Calculated properties

Compound; Symmetry; Case; Functional; Remark; Result; experimental value
CaZnPb2As4; I-4; -; HISS; -; calculated E_g (direct) 0.379 eV; -
ordered In₀.₂₅Al₀.₇₅P₀.₅Sb₀.₅; P4̄m2, No. 115; -; evGW0@PBEsol; -; calculated E_g (direct) 1.786 eV; -
Li₃FrS₂; P3̄m1, No. 164; biaxial ε_∥ = +1%, (101̄0) plane; DD-PBE0; -; calculated E_g (direct) 5.128 eV; -
NbScS₄; C2/m, No. 12; -; LC-ωPBE; -; calculated E_g (direct) 6.488 eV; -
MgCa₂O₃; Immm, No. 71; at 4.5 GPa; CAM-B3LYP; -; calculated E_g (direct) 9.417 eV; -
LaCsSe₂O₈; P3̄m1, No. 164; same cell size and shape as CsLaS₂O₈; PBE0; -; calculated E_g (direct) 7.069 eV; -
Rb2CaThTe4; P2/m; -; DD-r²SCANH+SOC; -; calculated E_g (direct) 2.408 eV; -
2H-SiC; P63mc; -4.5% uniaxial strain along [0001], other dimensions held; mBEEF; -; calculated E_g (direct) 4.318 eV; unstrained SiC (3C, F-43m): smallest direct gap 5.8 eV (X5v-X1c critical point transition, assigned with band calculation, reflectivity)
CuPO4; I-4; -; r2SCAN; -; calculated E_g (direct) 0.967 eV; -
In₃AsS₃; Cm, No. 8; -; M06-SX; -; calculated E_g (direct) 1.449 eV; -
PbGe₂Te₃; Cm, No. 8; biaxial ε_∥ = +1%, (001) plane; HSE06; -; calculated E_g (direct) 1.250 eV; -
ordered In₀.₂Ga₀.₄Al₀.₄N; Imm2, No. 44; -; HSE06; -; calculated E_g (direct) 2.699 eV; -
Sc₃Cu₃SeS₅; P31m, No. 157; -; optB88-vdW; -; calculated E_g (direct) 0.386 eV; -
ordered Ga₀.₅Al₀.₅As₀.₅Sb₀.₅; P3m1, No. 156; biaxial ε_∥ = -3.6%, (0001) plane; LDA (VWN); doubtful: the gap is so narrow that the bands may be crossed or inverted; calculated E_g (direct) 0.225 eV; -
ScZn3InO6; R3m; on the lattice of ScZn3GaO6; HSE06; -; calculated E_g (direct) 2.152 eV; -
GaTe (gallium(II) telluride); R3̄m, No. 166; uniaxial strain ε = +1.5% along [112̄0]; TM; -; calculated E_g (direct) 0.603 eV; GaTe (P63/mmc): smallest direct gap 1.45 eV (film, optical transmission)
CsRbO; F4̄3m, No. 216; -; HSE06; -; "calculated E_g (direct) 3.426 eV; median of the energy distribution of optical transitions 8.454 eV"; -
Rb₃TeH; Pm3̄m, No. 221; -; r²SCAN-L; -; calculated E_g (direct) 3.101 eV; -
GaTaO₄ (gallium tantalate); C2/m, No. 12; same cell size and shape as InTaO₄; DD-PBE0; -; calculated E_g (direct) 6.120 eV; -
Li₂H₄O₂BrI; Pmm2, No. 25; uniaxial strain ε = +1% along [001]; DD-RSH-CAM; -; calculated E_g (direct) 6.427 eV; -
Mg₂SrN₂; P3̄m1, No. 164; under uniaxial strain of +1.5% in the [11̄00] direction, other dimensions fixed; HSE06; -; calculated E_g (direct) 2.776 eV; -
LiGeNO; R3m, No. 160; -; PBEsol; -; calculated E_g (direct) 2.414 eV; -
BaZrO₃ (BZO); Imma, No. 74; -; DD-RSH-CAM; -; calculated E_g (direct) 5.777 eV; BaZrO3 (cubic perovskite, Pm-3m): smallest direct gap 5.3 eV (Γ-Γ)
LaBiAl2O6; R3; +2% biaxial strain in the (0001) plane; CAM-B3LYP+SOC; -; calculated E_g (direct) 6.843 eV; -